formula; symmetry; case; measured; theory; result
Fe3Sb2; P-6m2; -; -; DFT (r2SCAN); "largest local moment 2.83 μB; μ_0M 1.04 T; absolute value of the spin polarization at E_F 42 %; energetic preference for ferromagnetism over the lowest-lying alternative ordering 21 meV per magnetic atom"
chromium niobium oxide (CrNbO4); Cmmm, No. 65; start: r²SCAN; CrNbO4 (alloy, P42/mnm): band gap 2.39 eV (UV-vis diffuse reflectance); G0W0 from r2SCAN; "E_g (G0W0/r2SCAN) 1.44 eV; smallest same-spin direct gap from G0W0 on top of r²SCAN 1.46 eV; CBM spin splitting (G0W0, r²SCAN starting point) 0.00 eV; spin splitting ΔE_VBM (G₀W₀/r²SCAN) 0.00 eV"
Be4(BO4)(PO4); R3; -; -; r2SCAN0; calculated E_g 8.62 eV
RbAgPd2O4; I4/mmm; -; -; DFT (r2SCAN); atomic volume 15.1 Å³/atom
Be2NBr; Pna2_1, No. 33; -; -; DFT-PBE; atomic volume 12.4 Å³/atom
palladium chloride (PdCl2); C2/m, No. 12; -; PdCl2 (Pnnm): volume 23.33 Å³/atom (diffraction); DFT (r2SCAN); atomic volume 24.7 Å³/atom
Li4BeN2; R-3m; -; -; DFT (r2SCAN); "ρ 1.66 g cm⁻³; energy above the convex hull of competing phases -14 meV per atom; cohesive energy of the solid 3.51 eV atom⁻¹"
lead tungsten oxide (PbWO4); Cmc2_1, No. 36; -; PbWO4 (I41/a): volume 14.89 Å³/atom (diffraction); r2SCANh; atomic volume 13.8 Å³/atom